{"formula": "Li2O3Si", "sg": "Cmc21", "case": "+1.2% [010] uniaxial strain", "experiment": "unstrained Li2O3Si (Cmc21): volume 9.83 Å³/atom (298 K, diffraction)", "xc": "LDA", "volume [Å³ per atom]": 9.7}
{"formula": "Cu4Pd5", "sg": "I4/mmm", "xc": "r2SCAN", "volume [Å³ per atom]": 13.5}
{"formula": "Bi2O6Sr", "sg": "P-31m", "case": "under an applied pressure of 7.5 GPa", "experiment": "Bi2O6Sr (P-31m) at ambient pressure: volume 15.77 Å³/atom (diffraction)", "xc": "MACE-MPA-0 (machine-learned potential)", "volume [Å³ per atom]": 15.2}
{"formula": "Hf4N8SnZr", "sg": "Amm2", "case": "-1.2% [010] uniaxial strain", "xc": "PBEsol", "volume [Å³ per atom]": 11.8}